{"compound": "HfO2", "space_group": "P42/nmc", "method": "B3LYP", "theoretical largest eigenvalue gap in the neighborhood of the Fermi level [eV]": 6.666, "theoretical HOMO-LUMO gap [eV]": 6.666, "measured": "HfO2 (amorphous): band gap = 5.7 eV (electron energy loss spectroscopy)"}
{"compound": "KPbIrH₆", "space_group": "P3m1", "system": "neutral V_K defect, 72-atom supercell", "method": "HSE06", "theoretical largest eigenvalue gap in the neighborhood of the Fermi level [eV]": 1.102, "theoretical HOMO-LUMO gap [eV]": 0.648, "total magnetization of the cell [μ_B]": 1, "largest single-site spin moment (m_max) [μ_B]": 0.149}
{"compound": "Hg₂SiS₄", "space_group": "I4̄", "system": "neutral V_Si defect, 35-atom supercell", "method": "HSE06", "theoretical largest eigenvalue gap in the neighborhood of the Fermi level [eV]": 2.014, "theoretical HOMO-LUMO gap [eV]": 2.014}
{"compound": "1T-SnSe2", "space_group": "P-3m1", "method": "PBE0", "theoretical largest eigenvalue gap in the neighborhood of the Fermi level [eV]": 2.168, "theoretical HOMO-LUMO gap [eV]": 2.168, "measured": "band gap = 1.0 eV (1T layered hexagonal (trigonal), optical absorption)"}
{"compound": "CuZnP₂O₇", "space_group": "C2", "system": "neutral V_P defect, 33-atom supercell", "method": "AM05", "theoretical largest eigenvalue gap in the neighborhood of the Fermi level [eV]": 3.057, "theoretical HOMO-LUMO gap [eV]": 0.000}
{"compound": "PoO2", "space_group": "Fm-3m", "system": "Sb substituting for Po, 1 in 16", "method": "PBEsol", "remark": "doubtful: the cell isn't fully relaxed", "theoretical largest eigenvalue gap in the neighborhood of the Fermi level [eV]": 0.664, "theoretical HOMO-LUMO gap [eV]": 0.169}
{"compound": "2H-CuAlO2", "space_group": "P63/mmc", "method": "r2SCAN0", "theoretical largest eigenvalue gap in the neighborhood of the Fermi level [eV]": 4.536, "theoretical HOMO-LUMO gap [eV]": 4.536}
{"compound": "BaTl₂S₂", "space_group": "R3̄m", "system": "Zn_Tl defect, substitution level 1/14", "method": "r²SCAN", "theoretical largest eigenvalue gap in the neighborhood of the Fermi level [eV]": 0.814, "theoretical HOMO-LUMO gap [eV]": 0.475}
{"compound": "Mg₂AgInS₄", "space_group": "Cm", "system": "neutral V_Mg defect (site 2 of 2), 32-atom supercell", "method": "HSE06", "remark": "doubtful", "theoretical largest eigenvalue gap in the neighborhood of the Fermi level [eV]": 1.108, "total magnetization of the cell [μ_B]": 0.500, "largest single-site spin moment (m_max) [μ_B]": 0.234}
{"compound": "vysotskite (palladium(II) sulfide)", "method": "HSE06", "theoretical largest eigenvalue gap in the neighborhood of the Fermi level [eV]": 0.860, "theoretical HOMO-LUMO gap [eV]": 0.860, "measured": "band gap = 1.6 eV"}
{"compound": "MgBi2O6", "space_group": "P42/mnm", "method": "HISS+SOC", "theoretical largest eigenvalue gap in the neighborhood of the Fermi level [eV]": 2.383, "theoretical HOMO-LUMO gap [eV]": 2.383, "measured": "optical gap = 1.8 eV (at an unstated temperature, on a degenerate n-type polycrystal)"}
{"compound": "Na₂CdSiSe₄", "space_group": "I4̄", "method": "mBJ", "theoretical largest eigenvalue gap in the neighborhood of the Fermi level [eV]": 3.426, "theoretical HOMO-LUMO gap [eV]": 3.426}
{"compound": "Mg3Y2Si3N8", "space_group": "Pm", "system": "neutral H interstitial, 32-atom cell", "method": "HSE06", "theoretical largest eigenvalue gap in the neighborhood of the Fermi level [eV]": 2.655, "theoretical HOMO-LUMO gap [eV]": 0.000}
{"compound": "CdSnPAs", "space_group": "I2₁2₁2₁", "system": "Sb_As defect, substitution level 1/8", "method": "r2SCAN+SOC", "theoretical largest eigenvalue gap in the neighborhood of the Fermi level [eV]": 0.263, "theoretical HOMO-LUMO gap [eV]": 0.263}
{"compound": "palladium tetrafluoride", "space_group": "I4₁md", "system": "Ag_Pd defect, substitution level 1/8", "method": "SOGGA", "theoretical largest eigenvalue gap in the neighborhood of the Fermi level [eV]": 0.274, "theoretical HOMO-LUMO gap [eV]": 0.274}
{"compound": "Ga9Al6P3As10Te2", "space_group": "P1", "system": "close pair", "method": "PBEsol", "theoretical largest eigenvalue gap in the neighborhood of the Fermi level [eV]": 0.894, "theoretical HOMO-LUMO gap [eV]": 0.000}
{"compound": "GaAl₃P₃Sb", "space_group": "P3m1", "method": "HSE06", "theoretical largest eigenvalue gap in the neighborhood of the Fermi level [eV]": 0.608, "theoretical HOMO-LUMO gap [eV]": 0.608}
{"compound": "MoF5", "space_group": "C2/c", "system": "neutral F vacancy (site 2 of 3), 36-atom cell", "method": "PBEsol0", "theoretical largest eigenvalue gap in the neighborhood of the Fermi level [eV]": 2.832, "theoretical HOMO-LUMO gap [eV]": 1.782, "total magnetization of the cell [μ_B]": 7, "largest single-site spin moment (m_max) [μ_B]": 1.125}
{"compound": "Mg₂TeCl₂", "space_group": "R3̄m", "method": "rVV10", "theoretical largest eigenvalue gap in the neighborhood of the Fermi level [eV]": 1.126, "theoretical HOMO-LUMO gap [eV]": 1.126}
{"compound": "MgZn₂WN₄", "space_group": "I4̄2m", "method": "DD-RSH-CAM", "theoretical largest eigenvalue gap in the neighborhood of the Fermi level [eV]": 4.314, "theoretical HOMO-LUMO gap [eV]": 4.314}
{"compound": "Pb₃Cd₃S₄Se₂", "space_group": "Cm", "method": "PBEsol", "theoretical largest eigenvalue gap in the neighborhood of the Fermi level [eV]": 0.970, "theoretical HOMO-LUMO gap [eV]": 0.970}
{"compound": "Ba₂CaMoO₆", "space_group": "C2/m", "system": "neutral V_Ba defect, 30-atom supercell", "method": "HSE06", "remark": "doubtful: the run may have ended in a false, metastable or unconverged electronic or spin state", "theoretical largest eigenvalue gap in the neighborhood of the Fermi level [eV]": 2.124, "theoretical HOMO-LUMO gap [eV]": 0.000, "largest single-site spin moment (m_max) [μ_B]": 0.741}
{"compound": "B₄PAsSb₂", "space_group": "I4̄2m", "system": "Si_Sb defect, substitution level 1/8", "method": "HSE06", "theoretical largest eigenvalue gap in the neighborhood of the Fermi level [eV]": 1.249, "theoretical HOMO-LUMO gap [eV]": 0.000}
{"compound": "CaPbSn2O6", "space_group": "Amm2", "method": "PBEsol", "theoretical largest eigenvalue gap in the neighborhood of the Fermi level [eV]": 1.726, "theoretical HOMO-LUMO gap [eV]": 1.726}